Computed values

## dipotassium diselenide in P-6m2
PBEsol results
atomic volume: 33 Å³ per atom

## TaGaB in P21/m
LDA results
atomic volume: 12 Å³ per atom

## SrAgAuAl3 in P63/mmc
HSE12 results
bulk modulus B: 79 GPa

## AuSn in P-6m2
LAK results
theoretical band gap Eg: 0.0 eV
experiment: AuSn (B8_1, P63/mmc): band gap 0 eV (a metal, no gap)

## NaInS2 in I-42d
HSEsol+SOC results
theoretical lowest direct bandgap: 3.039 eV
hole effective mass (harmonic mean over directions): 0.676 m0

## PdNi2InSb in P3m1, at 5 GPa
mBEEF results
D(E) averaged from about 0.2 eV below to about 0.2 eV above EF: 0.470 states/eV per atom

## molybdenum in Fd-3m
rSCAN results
theoretical band gap Eg: 0.0 eV
experiment: Mo (phase not stated): band gap 0 eV (a metal, no gap)

## TiWSe2Te2 in P-6m2
r²SCAN+rVV10 results
atomic volume: 24 Å³ per atom

## Cd2Hg2ZnSe5 in Cm, +0.75% (001) biaxial strain
LC-ωPBE results
atomic volume: 27 Å³ per atom

## HfTaPt4 in Cmmm
r2SCAN results
D(E) averaged from about 0.4 eV below to about 0.4 eV above EF: 0.346 states/eV per atom
maximum phonon frequency at Γ (simulation cell): 175.2 cm⁻¹

## RuPt2Li in P4/mmm, cell parameters taken from RuPt2Au
r2SCAN results
D(E) averaged from about 0.2 eV below to about 0.2 eV above EF: 0.855 states/eV per atom
average Fermi velocity: 4.272 10⁵ m/s
direction-averaged Drude plasma frequency: 6.104 eV
bare in-plane plasma frequency ωp,ab: 7.131 eV
intraband plasma energy for polarisation parallel to the c axis: 3.176 eV
bulk resistivity × MFP, directional mean: 7.359 10⁻¹⁶ Ω m²

## HfSn3O8 in P-4m2, -1% uniaxial strain along [001]
rMS-RPBEl results
strain energy Es: 0.692 meV per atom
axial stress under uniaxial loading (tensile positive): -1.353 GPa

## Ti2GaC in R3m
HSE06 results
D(E) averaged from about 0.2 eV below to about 0.2 eV above EF: 0.219 states/eV per atom
average Fermi velocity: 6.049 10⁵ m/s

## MgZnO2 in P4/nmm, pressure: 4 GPa
PBEsol on HSE06 bands with spin–orbit coupling results
one-third of the trace of the electron mobility tensor at 300 K: 276.1 cm² V⁻¹ s⁻¹
300 K electron mobility parallel to the basal plane: 283.2 cm² V⁻¹ s⁻¹
300 K electron mobility along the crystallographic c-axis: 262.1 cm² V⁻¹ s⁻¹

## PbTe in P21/m, at 1.5 GPa
PBEsol results
atomic volume: 32 Å³ per atom
experiment: PbTe (Fm-3m) at ambient pressure: volume 33.60 Å³/atom (diffraction)

## Zn2GeSiSb4 in I-4
PBEsol+D3(BJ) results
remark: doubtful: it includes the strain energy of another functional's geometry
heat of formation: 0.1 eV/atom